Simulation summary

InP (indium monophosphide), (110)-oriented surface, d_slab = 16.9 Å by DFT-PBE -> ionization potential (IP) 5.18 eV [observed: ionisation energy 5.69 eV ((110) face, photoelectric threshold)]